Computed values

According to rVV10, hexagonal ThNiAl (P-62m, hexagonal) has an electronic DOS in a window of about ±0.2 eV centered on the Fermi energy of 0.500 states/eV per atom.

According to HSE06, monoclinic Cu2Nb8O21 (C2/m, monoclinic) has a lattice parameter a of 10.54 Å, a unit-cell parameter b of 6.416 Å, a unit cell dimension c of 10.16 Å and a cell angle beta (conventional cell) of 100.2 degrees. As measured, it has a = 10.533, b = 6.431, c = 10.173 Å (single crystal, 223 K, single-crystal X-ray diffraction, on the paper's own axes).

According to PET-OMat-S (machine-learned potential), Pd-site Ni in tetragonal TiPt9Pd2 (P4/mmm, tetragonal) (1 out of 4) has a substitution energy of -0.02 eV.

At the PBEsol level, the (101) surface of tetragonal GdZnSn2 (P4/nmm, tetragonal) (11.9 Å slab) shows a specific surface energy of 1.00 J/m2.

At the HSE06 level, monoclinic Cs2BaZn2S4 (C2/m, monoclinic) shows a theoretical bandgap of 3.16 eV.

At the PBEsol level, the (110) surface of tetragonal silver aluminum oxide (I-42d, tetragonal) (8.7 Å slab) shows an ionization potential (IP) of 6.09 eV.

According to r²SCAN+D3(BJ), a sheet of WSSe (Pmma) (2 layers) has an EA of 3.87 eV.

At the r2SCAN level, a neutral missing O atom (next to 3 Mg and 1 Sn) in monoclinic Mg2Sn2GeO8 (C2/m, monoclinic) (26 atoms per supercell, pure elements as reference) shows a ΔE_f of 4.28 eV.

According to mBEEF, the (010) surface of orthorhombic In2GaP2Sb (Imm2, orthorhombic) (12.5 Å slab) has a theoretical bandgap of 1.05 eV.

At the HSE06 level, Hf-site Zr (site 1 of 2) in rhombohedral hafnium indium carbide (R3m, rhombohedral) (1 out of 14) shows an electronic DOS in a window of about ±0.4 eV centered on the Fermi energy of 0.222 states/eV per atom.

According to N12, the (11-20) surface of hexagonal Ti4InBiN2 (P-6m2, hexagonal) (8.0 Å slab) has an electronic DOS in a window of about ±0.2 eV centered on the Fermi energy of 0.731 states/eV per atom.

At the r2SCAN level, Zn substituting for Al (site 2 of 3) in Y2AgAl8 (Cmmm) (1 in 24) shows an electronic DOS in a window of about ±0.4 eV centered on the Fermi energy of 0.302 states/eV per atom.

According to HSEsol, the (100) surface of tetragonal MnCo3 (I4/mmm, tetragonal) (5.2 Å slab) has a net magnetic moment μ of 2.44 Bohr magnetons per atom.

At the PET-OMAD-S (machine-learned potential) level, tetragonal Ti3Sb (I4/mcm, tetragonal) shows a volume per atom of 17.6 Å³ per atom. As measured, Ti3Sb (Pm-3n) has a volume of 17.76 Å³/atom (diffraction).

At the HSE06 level, the (100) surface of SrAu2Zn2 (I4/mmm) (6.3 Å film) (remark: doubtful: it includes the strain energy of another functional's geometry) shows a specific surface energy of 0.78 J/m2.

According to HSE06, the (010) surface of Y2Fe2CSn2 (C2/m) (10.1 Å film) (remark: doubtful: it includes the strain energy of another functional's geometry) has a specific surface energy of 0.52 J/m2.